First-principles data

In the lab, Si0.5Ge0.5 (alloy, amorphous) shows an optical gap of 1.45 eV (film, hydrogenated a-Si,Ge:H, about 50 at.% Ge, glow discharge, Tauc plot). According to GGA-PBE, SiGe (Cm) has a calculated band-gap energy of 0.54 eV.
According to revTPSS, C14 TaMn2 has a mean density of states in a window of roughly ±0.4 eV centred on EF of 1.266 states/eV per atom and a DOS spin polarization near EF of 4.74 %.
According to GGA-PBE, HfTi3C4 (C2/m) has a mean density of states in a window of roughly ±0.2 eV centred on EF of 0.148 states/eV per atom.
According to SCAN, Zn2SSe (Cm) has a calculated band-gap energy of 2.14 eV.
According to rev-vdW-DF2, PbMgS2 (R3m) has a mean atomic volume of 28.1 Å³/atom.
At the GGA-PBEsol level, HgHfCO (P3m1) shows a D_calc of 10.12 g/cm3, a nearest-neighbor distance averaged over all atoms of 2.026 Å, a lattice parameter a of 3.603 Å, a c lattice constant of 5.944 Å and an avg. NN distance at the Hf site (4 neighbors) of 2.107 Å.
At the GGA-PBE level, NiCu (Cmmm) (remark: doubtful) shows a mean density of states in a window of roughly ±0.2 eV centred on EF of 0.913 states/eV per atom.
In experiments on Sn (I41/amd), the volume is 27.06 Å³/atom (298 K, diffraction). At the GGA-PBEsol level, β-Sn (I41/amd) shows a mean atomic volume of 26.8 Å³/atom.
According to GGA-PBE, Sc2O2Se (I4/mmm) has a mean atomic volume of 15.1 Å³/atom.
At the PBE+D3(BJ) level, BiSbSe3 (R3m) (-0.5% uniaxial strain along [11-20]) shows an avg. transverse strain εT of 0.164 %.
According to r²SCAN, Sc4Al3N7 (R-3m) (ordering with R-3m symmetry, 14% of pairs unlike) has an energy relative to the R-3m ordering with 29% unlike pairs of 4.301 meV atom⁻¹.
According to GGA-PBEsol, ZrMoN2 (Pnnm) has a mean atomic volume of 10.9 Å³/atom.
According to SCAN, Si2GeP4 (P21/m) (remark: doubtful: it includes the strain energy of another functional's geometry) has a formation enthalpy of 0.14 eV per atom.
According to GGA-PBEsol, TiIrCo2Si4 (Pm) has a mean radius of the first coordination shell around the cobalt site of 2.515 Å.
At the GFN1-xTB (tight binding) level, WS3 (Pm-3m) (biaxially strained by +2.4% in the (111) plane, cell otherwise fixed) shows a min. optical phonon freq. at Γ (imag. as negative) of -72.47 cm⁻¹.
At the PET-OMAD-S (machine-learned potential) level, ZnLu2S4 (Fd-3m) shows a mean atomic volume of 21.8 Å³/atom.